{"formula": "L1₂-ordered AgPd3", "case": "(001) biaxial strain, ε = -0.75%", "xc": "PBEsol+DMFT", "calculated band gap [eV]": 0.00}
{"formula": "Hg3ZnS3Se", "sg": "R3m, no. 160", "xc": "r2SCAN50+SOC", "calculated band gap [eV]": 2.51}
{"formula": "LiTlS", "sg": "P3m1", "xc": "N12-SX", "calculated band gap [eV]": 2.02}
{"formula": "Sn3NbS2Se6", "sg": "P3m1, no. 156", "xc": "HSE06+D3(BJ)", "calculated band gap [eV]": 0.00}
{"formula": "GaZnPt2Sr", "sg": "I-4m2, no. 119", "xc": "PBEsol+SOC", "calculated band gap [eV]": 0.00}
{"formula": "GaV4AgC2", "sg": "P-6m2, no. 187", "xc": "HSE06", "calculated band gap [eV]": 0.00}
{"formula": "In2CaP2", "sg": "R-3m, no. 166", "xc": "r²SCAN", "calculated band gap [eV]": 0.80}
{"formula": "PtNiNb", "sg": "C2/c, no. 15", "case": "(001) biaxial strain, ε = +4.5%", "xc": "AM05", "calculated band gap [eV]": 0.00}
{"formula": "Zn2Cd3Te5", "sg": "I-4m2", "xc": "HSE06", "calculated band gap [eV]": 1.71, "measured": "Zn0.40Cd0.60Te (alloy, F-43m): band gap 1.84 eV (film, 4.5 K, exciton photoluminescence plus binding energy)"}
{"formula": "Rb2CuAuC4", "sg": "Pmmm", "xc": "MS1", "calculated band gap [eV]": 2.02}
{"formula": "TiZrOSe", "sg": "P-6m2, no. 187", "xc": "r²SCAN", "calculated band gap [eV]": 0.00}
{"formula": "Mo2Ti3Si2C7", "sg": "R3m, no. 160", "xc": "HISS", "calculated band gap [eV]": 0.00}
{"formula": "barium hexafluorostannate", "sg": "Fm-3m, no. 225", "case": "(001) biaxial strain, ε = +0.8%", "xc": "DD-r2SCANH+SOC", "remark": "doubtful: the k-points may have missed a band edge, or a crossing of bands", "calculated band gap [eV]": 12.74}
{"formula": "Mn2FeGa", "sg": "P4/mmm", "xc": "HISS", "remark": "doubtful: it relaxed to a cell whose proportions differ from the given one's by over 8%", "calculated band gap [eV]": 0.00}
{"formula": "Sn3VO8", "sg": "Immm, no. 71", "xc": "HSE06", "calculated band gap [eV]": 3.08}
{"formula": "Al2AgAsSe2", "sg": "I-4m2, no. 119", "xc": "LC-ωPBE", "calculated band gap [eV]": 6.75}